formula & symmetry & case & method & remark & work function [eV] & measured \\
\hline
3R graphite (C) & - & ultrathin sheet, 3 layers & LDA & doubtful & 4.5 & C (graphene monolayer, P63/mmc): work function 4.4 eV (monolayer, UPS) \\
RuRhAl$_{2}$ & P4/mmm & (1 1 0) facet, 10.6 Å film & PBE & - & 4.7 & - \\